Simulation summary

* Lu1 O4 V1 (P2/c, monoclinic): TPSSh calculated band-gap energy 2.76 eV [measured: Lu1 O4 V1 (I41/amd): band gap 3.76 eV (optical absorption)]
* Ba1 C1 N2 (C2/m, monoclinic): LDA atomic volume 19.4 Å3/atom
* Ag3 Au2 (R-3m, rhombohedral): r²SCAN (remark: without LO-TO splitting) top zone-centre optical mode 155 cm-1
* Mg2PtAg (Pmmm): MS-PBEl atomic volume 16.8 Å3/atom